With r2SCAN, we obtain for Sc<sub>3</sub>Zn<sub>3</sub>O (Fd-3m, no. 227) a compression modulus of 111 GPa.
Calculations on Ag<sub>2</sub>ZnSiTe<sub>4</sub> (I-4, no. 82) with r2SCAN yield a compression modulus of 47 GPa.
Experimentally, LiFeO2 (disordered rock salt, Fm-3m) has a bulk modulus of 152.8 GPa (300 K, synchrotron powder XRD). With r²SCAN+U, we obtain for γ-LiFeO<sub>2</sub> a compression modulus of 140 GPa.
With r2SCAN, we obtain for LuPd2Ag2 (Cmmm) a compression modulus of 122 GPa.